crystal & symmetry & case & theory & calculated band-gap energy [eV] & expt. \\
\hline
ZrTiTa2Si2 & Amm2 & at 9 GPa & SCAN & 0.0 & - \\
Ge₃SiO₈ & C2 & +1.6% biaxial strain in the (010) plane & HSE06@PBE & 5.5 & - \\
TiZrBa₂O₆ & Fm-3m & - & PBE0 & 4.5 & TiZrBa2O6 (alloy, Pm-3m): band gap = 3.3 eV (diffuse reflectance) \\
ZnMgO₂ & P4/mmm & +1% biaxial strain in the (001) plane & WC & 1.4 & ZnMgO2 (alloy, P63mc): band gap = 4.5 eV (film) \\
high quartz (SiO₂) & - & - & hybrid DFT (HSE06) & 7.4 & SiO2 (quartz, P3121): band gap = 9.0 eV (approximate) \\
Al₃PAs₂ & Cmc2₁ & -1.5% uniaxial strain along [010] & HSE06@PBE & 2.3 & - \\
SnGeO₂ & P4/nmm & - & rev-vdW-DF2 & 0.5 & - \\
NbWP₂Cl₂ & P-6m2 & - & DFT (PBE) & 0.0 & - \\
GeBiSbSe₄ & - & 2D sheet, -1.2% biaxial strain in its plane & DFT (PBE) & 0.2 & - \\
alpha-Li₃N & - & +0.5% uniaxial strain along [0001] & HSE06@PBE & 2.1 & unstrained Li3N (P6/mmm): band gap = 2.2 eV (300 K) \\
BiRuSc₂O₆ & R3 & - & optB88-vdW & 0.0 & - \\
Ba3Ti2O7 & Fmm2 & - & DFT (PBEsol) & 2.1 & - \\
Hf3ZrTi4Si8 & Pm & - & WC & 0.0 & - \\
GeTi₃O₈ & Pmmm & on the lattice of HfTi3O8 & DFT (r2SCAN) & 1.6 & - \\
ZnSn2O5 & Cmcm & - & HSE06@PBE & 2.7 & - \\
Ruddlesden-Popper ZrSr₂O₄ & I4/mmm & -4.5% biaxial strain in the (001) plane, other dimensions held & HSE06@PBE & 5.5 & - \\
cubic PbTiO3 & Pm-3m & started as Pm-3m & DFT (PBEsol) & 1.6 & - \\
CuSrBaO₃ & Imm2 & +2% biaxial strain in the (001) plane & LDA+U & 0.0 & - \\
Pt₃TeSe₅ & P31m & -3% uniaxial strain along [11-20] & DFT (LDA) & 0.0 & - \\
H₂CdGeO₄ & Pm & +0.5% biaxial strain in the (001) plane & HSE06@PBE & 3.0 & - \\
NiCoTiSi₆ & P3m1 & at 7.5 GPa & DFT (LDA) & 0.0 & - \\
rock-salt CaS & Fm-3m & +2% uniaxial strain along [001], other dimensions held & WC & 2.4 & unstrained CaS (Fm-3m): band gap = 4.41 eV \\
ZnTe & - & at 4 GPa & HSE06@PBE & 2.3 & ZnTe (F-43m) at ambient pressure: band gap = 2.26 eV (298 K) \\
alpha-GeTe & - & -0.8% biaxial strain in the (0001) plane & HSE06@PBE & 0.5 & unstrained GeTe (R3m): optical gap = 0.5 eV \\
tausonite (TiSrO₃) & - & - & hybrid DFT (HSE06) & 3.3 & band gap = 3.2 eV (298 K) \\
BCT-ZnO & - & - & GW (G0W0 from PBE) & 1.8 & ZnO (phase not stated): band gap = 3.2 eV (near room temperature) \\
HgTe & P3221 & +2.25% biaxial strain in the (0001) plane, other dimensions held & hybrid DFT (HSE06) & 0.7 & unstrained HgTe (phase not stated): band gap = 0.0 eV (zero-gap material) \\
Al₄AsP₃ & P-43m & +1.5% biaxial strain in the (111) plane, other dimensions held & PBE0 & 2.7 & - \\
FeCu₂Ca₃O₆ & P4/mmm & +1% biaxial strain in the (001) plane & DFT (PBEsol) & 0.0 & - \\
ScLiO₂ & Pnma & - & DFT (PBEsol) & 4.2 & - \\
Al₂NiRu & P4/mmm & -1.5% biaxial strain in the (001) plane & DFT (PBE) & 0.0 & - \\
AgGaSSe & I212121 & - & hybrid DFT (HSE06) & 1.6 & AgGaSSe (alloy, I-42d): band gap = 2.33 eV (nanostructure, UV-vis absorption edge extrapolation) \\